1. monoclinic F5 Mn1 Sc1 (C2/c, No. 15): HISS highest spin magnetic moment among all atomic sites 4.404 μ_B
2. cubic Ba2 Mn1 S6 U1 (Fm3̄m, No. 225), ε_[110] = +0.5%, uniaxial: r2SCAN+SOC highest spin magnetic moment among all atomic sites 4.001 μ_B, maximum on-site orbital magnetic moment (absolute value) 0.431 μ_B
3. rhombohedral Cd1 F6 Rh1 (R3̄, No. 148): r2SCAN highest spin magnetic moment among all atomic sites 0.741 μ_B
4. orthorhombic Ge1 Mn1 O2 (Cmc2₁, No. 36): vdW-DF-C09 highest spin magnetic moment among all atomic sites 4.258 μ_B
5. trigonal Br6 Hf1 Ti1 (P3̄1m, No. 162): r2SCAN+D3(BJ) (remark: doubtful: the k-mesh, or the interpolation on it, may be too coarse) highest spin magnetic moment among all atomic sites 0.619 μ_B
6. tetragonal Br1 Cs2 F6 Fe1 (I4/mmm, No. 139): HSE06 highest spin magnetic moment among all atomic sites 4.322 μ_B
7. monoclinic Bi1 Mn2 Na3 O6 (C2, No. 5), +0.75% (001) biaxial strain: r2SCAN highest spin magnetic moment among all atomic sites 3.671 μ_B, E(ε) − E(0) 1.016 meV atom⁻¹, ⟨σ∥⟩ (tension positive) 1.891 GPa
8. rhombohedral Ca3 Mn1 Ni1 O6 (R3̄c, No. 167), -2.4% (112̄0) biaxial strain: LAK (remark: not the ground state) highest spin magnetic moment among all atomic sites 2.738 μ_B; vs measured: unstrained Ca3 Mn1 Ni1 O6 (R-3c): ordered moment = 2.2 μB (for Mn, neutron powder diffraction)
9. monoclinic Cu1 F4 Ge1 (C2/c, No. 15), under an applied pressure of 3 GPa: HSE06 highest spin magnetic moment among all atomic sites 0.824 μ_B
10. trigonal F6 K1 Mn1 V1 (P312, No. 149): r2SCAN highest spin magnetic moment among all atomic sites 4.609 μ_B
11. trigonal Al1 Cu2 Fe1 O4 (P3̄m1, No. 164): HSE06 (remark: doubtful: the run may have ended in a false, metastable or unconverged electronic or spin state) highest spin magnetic moment among all atomic sites 1.046 μ_B
12. cubic Fe1 Pt1 Ta1 Ti1 (F4̄3m, No. 216), cell parameters taken from TiTaFeCo: PBEsol highest spin magnetic moment among all atomic sites 1.306 μ_B